Calculated properties

Formula	Symmetry	Case	Theory	Remark	Result	measured
beta-GaSe	-	+1% strain applied along the [11-20] axis	SCAN0	-	calculated smallest direct gap 2.679 eV	unstrained GaSe (P63/mmc): smallest direct gap = 1.97 eV (powder, diffuse reflectance)
C8H6Te2	P21/c	at 2 GPa	r2SCAN+D3(BJ)	-	calculated smallest direct gap 1.720 eV	-
C$_{20}$H$_{12}$F$_2$N$_4$O$_4$	C2/c	biaxial ε$_∥$ = +1.5%, (100) plane	rVV10	-	calculated smallest direct gap 1.482 eV	-
MgCdSe$_2$	Amm2	biaxial ε$_∥$ = +0.5%, (100) plane	DD-r2SCANH	-	calculated smallest direct gap 2.892 eV; median energy of the optical transitions 7.167 eV	-
V2Mn3CoSn2	R3m	-	HSE06	doubtful	calculated smallest direct gap 1.316 eV	-
trigonal Se	-	-	HSE06+D3	-	calculated smallest direct gap 2.422 eV	smallest direct gap = 1.95 eV (at an unstated temperature)
Sc$_2$Y$_2$GaN$_5$	R-3m	in the unit cell of Sc$_2$In$_2$GaN$_5$	PBEsol0	-	calculated smallest direct gap 2.602 eV; shear modulus (Hill average) 151.1 GPa; Young's modulus (Hill average) 382.7 GPa; elastic constant C11 466.2 GPa; elastic constant C12 185.5 GPa; elastic constant C13 166.5 GPa	-
La2Si2O7	P21	-	HSE06	-	calculated smallest direct gap 5.160 eV	-
In$_2$O$_3$	C2/m	+3% equibiaxial strain in (001), other strain components zero	GW (G0W0 from r2SCAN)	-	calculated smallest direct gap 1.497 eV	unstrained In2O3 (Ia-3): band gap = 2.93 eV (single crystal, photoelectron spectroscopy)
TlGaF6	R-3	-1.5% biaxial strain in the (0001) plane	HSE06	-	calculated smallest direct gap 4.992 eV; energy relative to the unstrained cell 1.070 meV/atom; mean in-plane stress, positive in tension -0.382 GPa	-
β-PbO	-	-1.6% strain applied along the [001] axis	GLLB-SC	-	calculated smallest direct gap 4.332 eV	unstrained PbO (P4/nmm): smallest direct gap = 2.84 eV (300 K, optical absorption)
Pb$_7$STe$_6$	C2/m	biaxial ε$_∥$ = +0.5%, (001) plane	PBEsol	-	calculated smallest direct gap 0.526 eV	-
Na$_4$Y$_2$ScInSe$_8$	C2/m	-	r2SCAN-L	-	calculated smallest direct gap 0.828 eV	-
CaPb$_2$S$_3$	I4/mmm	-	HSE06	-	calculated smallest direct gap 1.626 eV; hole mass (harmonic mean over directions) 0.207 m_e	-
AlGaTe$_2$	Cm	-	r2SCAN0	-	calculated smallest direct gap 2.745 eV	-
Sn$_2$Ta$_2$O$_7$	C2/m	-	HSE06	-	calculated smallest direct gap 2.856 eV	-
V$_2$O$_5$	C2/c	in the unit cell of Ta$_2$O$_5$	HSE06	-	calculated smallest direct gap 2.871 eV	unstrained V2O5 (Pmmn): smallest direct gap = 2.3 eV (powder, diffuse reflectance)
Al$_4$CO$_4$	Cmc2$_1$	[010]–[100] shear strain: +2.25%	GW (G0W0 from r2SCAN)	-	calculated smallest direct gap 6.209 eV; median energy of the optical transitions 11.72 eV	-
Sn$_2$SeO$_5$	P-42$_1$c	-	LDA	-	calculated smallest direct gap 2.761 eV	-
C8H9FN2O3	P-1	-	HSE06+D3	-	calculated smallest direct gap 4.274 eV	-
Cs$_2$ZnS$_2$	Ibam	in the unit cell of Rb$_2$ZnS$_2$	r2SCAN	-	calculated smallest direct gap 3.347 eV	-
TiSSe	Cm	in the unit cell of VSSe	HSE06+D3(BJ)	-	calculated smallest direct gap 0.545 eV	-
Ga6AlAs6Sb	R3m	-	HSE06	-	calculated smallest direct gap 0.534 eV	-
Sr$_3$ZnO$_4$	Pm-3m	-	HSE06	-	calculated smallest direct gap 1.332 eV; hole mass (harmonic mean over directions) 0.924 m_e	-